HfTiSe2Te2, sheet, +2% biaxial strain in its plane
functional: DFT-PBE
work function: 4.97 eV

coloradoite (mercury telluride)
functional: DFT-PBE
volume: 37.0 Å³ per atom
experiment: volume = 33.85 Å³/atom (diffraction)

LaBi$_2$FeO$_6$ [R3, no. 146]
functional: PET-OMat-S (machine-learned potential)
remark: without LO-TO splitting
top optical phonon: 554 cm⁻¹

β′-AgZn
functional: CHGNet 0.3.0 (machine-learned potential)
volume: 16.1 Å³ per atom
experiment: volume = 15.72 Å³/atom (diffraction)

ZrTiSi$_4$ [C2/m, no. 12]
functional: DFT-PBE
volume: 15.7 Å³ per atom

ZrPtS2Se2, sheet, on the lattice of ZrSnS2Se2
functional: DFT-PBE
remark: doubtful
ionization potential: 5.82 eV

manganese phosphorus trisulfide [C2/m, no. 12]
functional: AM05
net moment: 0.00 μB per atom

Tm$_3$YCo$_2$Ga$_6$ [P6$_3$/mmc, no. 194]
functional: DFT-PBE
volume: 19.0 Å³ per atom

HfSeTe [P3m1]
functional: PBE+D3(BJ)
volume: 26.6 Å³ per atom

HfCoGa [P$\bar{6}$2m, no. 189]
functional: optB88-vdW
volume: 15.2 Å³ per atom

Al$_7$Ga$_2$P$_3$As$_6$ [Cm, no. 8]
functional: DFT-PBEsol
remark: doubtful
mean electron mass: 0.32 electron masses

magnesium metasilicate [Cm, no. 8]
functional: MACE-MPA-0 (machine-learned potential)
lowest optical phonon at the zone centre (negative if imaginary): 82.10 cm⁻¹

PtNi$_7$Si$_4$ [Pmm2, no. 25]
functional: SevenNet-0 (machine-learned potential)
lowest optical phonon at the zone centre (negative if imaginary): -62.78 cm⁻¹

zirconium diantimonide [Fddd, no. 70], (100) plane strained biaxially by -2.25%
functional: DFT-r2SCAN
theoretical band gap: 0.00 eV

WZ aluminum arsenide
functional: HSE06@PBE
theoretical smallest direct gap: 2.406 eV
experiment: AlAs (zincblende, F-43m): smallest direct gap = 3.1 eV (low temperature)

Li$_4$Cd$_2$SnGeS$_8$ [Pm, no. 6]
functional: DFT-PBEsol
volume: 21.6 Å³ per atom